Crystal  Symmetry  Case  Functional  Remark  Computed least direct gap [eV]  observed
omeiite (OsAs$_{2}$)  -  single point on the r2SCAN geometry  G0W0@PBE  -  1.18  -
BN  F-43m  -  hybrid DFT (HSE06)  -  10.65  BN (hexagonal (layered), P63/mmc): smallest direct gap = 6.42 eV (film, 300 K, photocurrent excitation spectroscopy)
NaSb  P21/c  on the r2SCAN+rVV10 structure  DD-RSH-CAM with spin-orbit coupling  -  1.15  band gap = 0.82 eV
orpiment (arsenic trisulfide)  P2$_{1}$/c  -  HSEsol  -  2.92  As2S3 (phase not stated): smallest direct gap = 2.9 eV (single crystal, 10 K, strong direct-transition edge, optical absorption)
potassium trimolybdate (K$_{2}$Mo$_{3}$O$_{10}$)  C2/c  -  r²SCAN0  -  6.08  -
vacancy-ordered double perovskite rubidium hexabromostannate  Fm$\bar{3}$m  structure relaxed with r2SCAN+rVV10  hybrid DFT (HSE06)  -  2.24  -
RbY(TeO$_{3}$)$_{2}$  Pnma  single point on the r2SCAN geometry  HSE06 with spin-orbit coupling  -  4.28  -
titanium tetrachloride (TiCl$_{4}$)  P2$_{1}$/c  -  PBE0  -  5.77  -
ZnB12O14(OH)10  P21/c  lattice parameters and atomic positions from r2SCAN+rVV10  r²SCANh  -  7.52  -
NaSc(SeO3)2  Pnma  on the r2SCAN structure  PBEsol-1/2  -  5.23  optical gap = 5.5 eV (298 K, UV-vis diffuse reflectance)
Sr$_{2}$CaWO$_{6}$  P2$_{1}$/c  -  revTPSS  -  3.28  optical gap = 3.6 eV (at room temperature, from the onset of optical absorption)
ZnWO4  P2/c  -  DFT-PBEsol  -  2.88  -
potassium tetrasilicate (K$_{2}$Si$_{4}$O$_{9}$)  P6$_{3}$/m  -  optB86b-vdW  -  5.12  -
erbium chloride (ErCl$_{3}$)  C2/m  -  r²SCAN0  4f levels left out  7.52  -
Ga$_{4}$SnS$_{7}$  Pc  -  B3LYP  -  3.47  band gap = 3.1 eV (monoclinic)
CsSbS$_{2}$  P2$_{1}$/c  structure relaxed with r2SCAN+rVV10  PBE0  -  3.47  -
thiospinel zinc thiochromite  -  -  SCAN  -  1.00  -
zinc-blende CdTe  F-43m  -  hybrid DFT (HSE06)  -  1.49  band gap = 1.5 eV (zinc blende)
anglesite (lead sulfate)  -  -  HSEsol  -  5.86  -
Cs$_{3}$Nb$_{2}$AsSe$_{11}$  Cc  structure relaxed with r2SCAN+rVV10  DD-RSH-CAM with spin-orbit coupling  -  2.46  -
antimony telluroiodide (SbTeI)  C2/m  structure relaxed with r2SCAN+rVV10  DD-RSH-CAM with spin-orbit coupling  -  1.47  -
yellow-phase CsSnI3  Pnma  on the r2SCAN+rVV10 structure  DD-RSH-CAM with spin-orbit coupling  -  3.18  -
Sb5O7I  P21/c  -  BEEF-vdW  -  2.65  optical gap = 3.3 eV (2MC, single crystal, 298 K, optical absorption edge)
potassium ferrite (KFeO$_{2}$)  Pbca  -  HSE06+D3  -  4.76  -